Formula	Space group	System	Method	Remark	Calculated energy band gap [eV]	measured
LiPtTi₄	P4/mmm	-	HSE	doubtful: it relaxed to a cell whose proportions differ from the given one's by over 8%	0.0	-
Ga3AlP3As	Pmm2	-	HSE	-	2.1	-
Pt₃Rh	I4/mmm	-	HSE	-	0.0	-
Bi₄O₇	P1̄	(001)-plane biaxial strain: -2%	r²SCAN	-	1.5	unstrained Bi4O7 (P-1): band gap 1.82 eV (powder, UV-vis diffuse reflectance)